We ran HSE06 on Tl3InSb2Te2Se4 (P2/m) and found that its computed direct band gap is 0.74 eV.

When GaSi4As (P212121) is calculated with r2SCANh, the computed direct band gap is 2.16 eV, the computed electronic band gap E_g with SOC included is 1.83 eV, the mass per unit volume is 3.30 g/cc and the energy above the convex hull of competing phases is 95 meV/atom.

When OsFe2Te6 (P-31m) is calculated with HSE06, the computed direct band gap is 0.49 eV.

We ran HSE06 on Re2WHfN6 (Cmcm) and found that its computed direct band gap is 0.47 eV.

We ran HSE06 on AlCdSbTe (R3m) and found that its computed direct band gap is 1.78 eV.

Experimentally, Cu3(BO3)2 (P-1) has a band gap of 2.81 eV. We ran r2SCAN+U on Cu3(BO3)2 (P6/m) and found that its computed direct band gap is 2.16 eV.

When RuWGe (F-43m) is calculated with HSE06, the computed direct band gap is 1.21 eV and the mass per unit volume is 11.94 g/cc.

We ran PBE0 on NbSc2RbO6 (R-3) and found that its computed direct band gap is 6.25 eV, its computed electronic band gap E_g with SOC included is 6.08 eV, its mass per unit volume is 3.51 g/cc and its energy above the convex hull of competing phases is 64 meV/atom.

We ran PBE0 on Hf3Zn3LuF21 (P4212) and found that its computed direct band gap is 9.57 eV, its mass per unit volume is 4.65 g/cc and its energy above the convex hull of competing phases is 7 meV/atom.

We ran PBE0 on LuCdF5 (C2/c) and found that its computed direct band gap is 7.41 eV, its mass per unit volume is 5.53 g/cc and its energy above the convex hull of competing phases is 46 meV/atom.

We ran HSE06 on GaBa2RbTe4 (Pnma) and found that its computed direct band gap is 2.59 eV.

When ZrNiSn (F-43m) is measured, the smallest direct gap is 1.0 eV (half-Heusler, single crystal, optical reflectivity with Kramers-Kronig analysis). When half-Heusler zirconium nickel tin is calculated with HSE06, the computed direct band gap is 1.23 eV.

We ran HSE06 on Pd3NiO8 (R-3m) and found that its computed direct band gap is 2.91 eV.

When Sn6Cu6Pb3Sr3Ba6Sb2S32 (P1) is calculated with HSE06, the computed direct band gap is 2.18 eV, the mass per unit volume is 4.51 g/cc and the energy above the convex hull of competing phases is 17 meV/atom.

When In4Se3 (Pnnm) is measured, the band gap is 0.65 eV and the band gap is 0.65 eV. When tetraindium triselenide (Pnma) is calculated with HSE06, the computed direct band gap is 1.32 eV and the computed electronic band gap E_g with SOC included is 1.24 eV.

When AlIn2Sb3 (I-4m2) is calculated with HSEsol, the computed direct band gap is 0.99 eV, the computed electronic band gap E_g with SOC included is 0.74 eV, the mass per unit volume is 5.36 g/cc and the energy above the convex hull of competing phases is 8 meV/atom.

We ran HSE06 on MgNi3O7 (P-1) and found that its computed direct band gap is 2.74 eV.

We ran HSE06 on GeSi2O6 (C2) and found that its computed direct band gap is 6.22 eV.

When B2SeS (P213) is calculated with HSE06, the computed direct band gap is 1.18 eV, the computed electronic band gap E_g with SOC included is 0.88 eV, the mass per unit volume is 4.47 g/cc and the energy above the convex hull of competing phases is 826 meV/atom.

When thallium hexachlorostannate (Fm-3m) is calculated with HSE06, the computed direct band gap is 3.78 eV.

When cesium tin(IV) iodide double perovskite is calculated with HSE06, the computed direct band gap is 0.77 eV.

When tungsten dioxide (P-6m2) is calculated with HSE06, the computed direct band gap is 2.45 eV and the computed electronic band gap E_g with SOC included is 1.70 eV.

When melilite-type Be2LiNa2F7 is calculated with HSE06, the computed direct band gap is 9.73 eV.

We ran HSE06 on BaTl4Te7 (C2) and found that its computed direct band gap is 0.44 eV and its computed electronic band gap E_g with SOC included is 0.33 eV.

When Cu2Mg11Sb8 (P-1) is calculated with HSE06, the computed direct band gap is 0.86 eV.

We ran HSE06 on MgCa2SiF2 (P63/mmc) and found that its computed direct band gap is 1.27 eV.

When half-Heusler PtLuSb (F-43m) is calculated with HSE06, the computed direct band gap is 0.34 eV.

When AlInCu2Se4 (I-4) is calculated with HSE06, the computed direct band gap is 1.47 eV.

We ran HSE06 on HgTl2S4 (P-42m) and found that its computed direct band gap is 1.18 eV.

Measurements on SiO2 (P3221) find a density of 2.648 g/cm³ (α-quartz, calculated from cell). Measurements on SiO2 (P42/mnm) find an optical gap of 8.75 eV (single crystal, 290 K, optical absorption threshold). We ran HSE06 on low quartz (silica) and found that its computed direct band gap is 8.01 eV, its mass per unit volume is 2.55 g/cc and its energy above the convex hull of competing phases is 9 meV/atom.

We ran HSE06 on TiRuO4 (Cmmm) and found that its computed direct band gap is 1.80 eV.

We ran HSE06 on aluminum titanate (Pnnm) and found that its computed direct band gap is 4.08 eV.